Computed values

## Mn₂SnGe [I4mm, tetragonal], +3% biaxial strain in the (001) plane
rev-vdW-DF2 results
theoretical band gap: 0.00 eV

## Ti₂Cl₃Br₃ [Amm2, orthorhombic]
r2SCAN+D3(BJ) results
longest distance from Br to its first shell of neighbours: 2.580 Å

## Pd₅AuCu₈ [Amm2, orthorhombic]
AM05 results
density of states within about 0.4 eV of the Fermi level: 0.457 states/eV per atom

## CaMg₂La [Fm3̄m, cubic]
DFT-LDA results
volume: 28.8 Å³/atom

## NbAu₂Co [P4/mmm, tetragonal], on the lattice of NbIr2Co
PET-OMat-S (machine-learned potential) results
elastic constant C44: 122.1 GPa
Poisson's ratio (Hill average): 0.426
longitudinal speed of sound in a polycrystal: 4.894 km/s
transverse speed of sound in a polycrystal: 1.758 km/s
elastic Debye temperature: 245.2 K

## ZrSnSSe₃ [Cm, monoclinic]
v2-sregTM results
density of states within about 0.2 eV of the Fermi level: 0.175 states/eV per atom

## MgAl₂O₄ [R3m, rhombohedral], -2.4% uniaxial strain along [11-20]
HSEsol results
volume: 9.1 Å³/atom
measured: unstrained MgAl2O4 (Fd-3m): volume 9.42 Å³/atom (diffraction)

## WCo₃Si₅ [I4̄m2, tetragonal]
PET-OMat-S (machine-learned potential) results
energy of formation: -0.35 eV/atom

## Co₃PdTe₈ [C2/m, monoclinic]
r²SCAN results
density of states within about 0.4 eV of the Fermi level: 0.441 states/eV per atom

## Cr₉Ir [C2/m, monoclinic]
GGA-PBEsol results
remark: doubtful
density of states within about 0.2 eV of the Fermi level: 0.847 states/eV per atom
spin polarisation near the Fermi level: 26.56 %
largest spin moment on one atom: 0.931 μB

## GeBi₂Se₂Te₂ [R3̄m, rhombohedral]
HSE results
remark: doubtful: it includes the strain energy of another functional's geometry
energy of formation: 0.07 eV/atom

## CoAuAgIn [I4̄m2, tetragonal], at 1.5 GPa
AM05 results
net moment: 0.00 μB/atom

## CsIBr₆ [R3̄, rhombohedral]
HSE results
theoretical smallest direct gap: 2.664 eV
median energy of the optical transitions: 4.368 eV

## AlCoNi₂C [P4/mmm, tetragonal]
GGA-PBEsol results
transverse speed of sound in a polycrystal: 3.528 km/s
elastic Debye temperature: 542.4 K

## Cl [Cmce], at 3 GPa
TASK results
remark: doubtful
hole mass (harmonic mean over directions): 1.314 m_e

## AuCl3 [P21/c]
PBEsol+D3(BJ) results
theoretical band gap: 1.11 eV

## Mn₂NiMoO₆ [R3, rhombohedral], at 2 GPa
HSE results
remark: doubtful
net moment: 0.80 μB/atom

## CaTiF₅ [C2/c, monoclinic]
HSE results
largest spin moment on one atom: 0.762 μB

## 1T-TiTe2 [P-3m1], -0.5% uniaxial strain along [11-20]
vdW-DF2 results
density of states within about 0.2 eV of the Fermi level: 0.552 states/eV per atom
mean Fermi velocity: 2.505 10⁵ m/s
energy relative to the unstrained cell: 0.143 meV/atom
uniaxial stress, positive in tension: -0.304 GPa

## K₂PdMg₂Cl₈ [C2/m, monoclinic]
HSE results
theoretical smallest direct gap: 3.537 eV
hole mass (harmonic mean over directions): 2.881 m_e

## MnFeCo₃Ni₃ [P4mm, tetragonal], +2.4% biaxial strain in the (001) plane
GGA-PBEsol results
density of states within about 0.2 eV of the Fermi level: 1.157 states/eV per atom
spin polarisation near the Fermi level: -4.80 %
largest spin moment on one atom: 2.662 μB
energy relative to the unstrained cell: 8.474 meV/atom
mean in-plane stress, positive in tension: 5.420 GPa

## Zn2RhAl3 [R-3m], at 10 GPa
r²SCAN results
lattice constant a: 5.061 Å
lattice constant c: 11.55 Å
density: 6.115 g/cm³
mean distance to the nearest neighbour: 2.545 Å
mean distance from the Zn site to its 16 nearest neighbours: 2.933 Å

## HfCo₂P₂ [I4/mmm, tetragonal]
GGA-PBEsol results
energy of formation: -0.98 eV/atom

## V₆NiGe [Pm3̄, cubic]
r²SCAN results
net moment: 0.39 μB/atom